Computed values

According to r2SCAN meta-GGA, CNNb<sub>2</sub> (No. 26) (pressurized to 4.5 GPa) has an average volume per atom of 13 Å3/atom.
At the r2SCAN meta-GGA level, GeTi (No. 216) shows an average volume per atom of 25 Å3/atom.
According to DFT (PBEsol), Sr2HfTiO6 (P4/mmm) (at 12 GPa) has an average volume per atom of 12 Å3/atom.
At the DFT (PBEsol) level, CSi<sub>2</sub> (No. 119) shows an average volume per atom of 13 Å3/atom.
In the lab, AuCd3 (P63cm) shows a volume of 20.38 Å³/atom (diffraction). According to PET-OMat-S (machine-learned potential), AuCd<sub>3</sub> (No. 221) has an average volume per atom of 21 Å3/atom.
According to optB88-vdW, ordered In<sub>0.5</sub>Al<sub>0.5</sub>N (No. 166) has an average volume per atom of 11 Å3/atom.
At the rev-vdW-DF2 level, MoReTe<sub>4</sub> (No. 187) shows an average volume per atom of 26 Å3/atom.
At the DFT (PBEsol) level, ordered In<sub>0.25</sub>Al<sub>0.75</sub>N (No. 156) shows an average volume per atom of 12 Å3/atom.